Calculated properties

compound, space group, method, result, measured
barium lanthanum nickel oxide BaLa2NiO5, Immm, r2SCAN+U, volume 15.4 Å³ per atom, -
ferrous hydroxide (Fe(OH)2), P-3m1, HSE06, calculated band gap 3.00 eV, -
holmium silver silicide HoAg2Si2, I4/mmm, r²SCAN, volume 18.2 Å³ per atom, -
arsenic (As), Cmmm, PBE, net moment 0.00 μB per atom, -
sodium uranium fluoride Na2UF6, P-3, r2SCAN+U, volume 12.9 Å³ per atom, Na2UF6 (P3): volume 13.01 Å³/atom (diffraction)
rubidium cobalt oxide Rb3Co2O5, C2/m, r2SCAN+U, energy of formation -1.38 eV per atom, -
molybdenum osmium silicide MoOs3Si2, P4/mmm, r²SCAN, density 14.98 g/cm³; cohesive energy 6.81 eV/atom; states at Fermi level 0.446 per eV per atom, -
rubidium lead selenide Rb2Pb2Se3, R3, HSE06, calculated band gap 2.19 eV, -
Ca2Ir3Be, R-3m, r²SCAN, volume 16.7 Å³ per atom, -
PTeO3F3, P4_1, r²SCAN, net moment 0.00 μB per atom, -
intermetallic Ti2ReFe, Fm-3m, PBE, energy of formation -0.37 eV per atom, -
strontium copper aluminum silicide SrCuAl2Si, I4mm, PBE, energy of formation -0.38 eV per atom, -
calcium magnesium platinum arsenide CaMgPt2As2, P6_3/mmc, PBE, density 8.56 g/cm³; energy above competing phases 65 meV/atom; cohesive energy 4.20 eV/atom; states at Fermi level 0.56 per eV per atom, -
Tl3CrBr4Cl, C2/c, r2SCAN+U+rVV10, energy of formation -0.99 eV per atom, -
AlCrSbO6, P42nm, r2SCAN+U, volume 9.9 Å³ per atom, -
intermetallic Hf2Pd, I4/mmm, r²SCAN, energy of formation -0.52 eV per atom, -
CsGaSnTe4, I-4, r2SCAN+rVV10, calculated least direct gap 1.38 eV, -
PtGeI4Br2, P1, rev-vdW-DF2, density 5.84 g/cm³, -
defect chalcopyrite zinc gallium telluride, -, r²SCAN, volume 30.8 Å³ per atom, -
potassium tantalum chloride K2Ta3Cl9, C2/m, DD-r2SCANH with spin-orbit coupling, calculated band gap 2.54 eV, -
Sr2InOsO6, P21/c, r²SCAN, density 7.29 g/cm³; energy above competing phases -38 meV/atom; cohesive energy 5.35 eV/atom, -
intermetallic ZrNbRe2(110) surface, Fm-3m, r²SCAN, work function 4.42 eV, -
bismuth scandium chloride BiScCl6, P-6, r2SCAN+rVV10, density 3.70 g/cm³; energy above competing phases 89 meV/atom; cohesive energy 3.61 eV/atom, -
TiVF6, Fm-3m, r2SCAN+U, energy of formation -3.44 eV per atom, -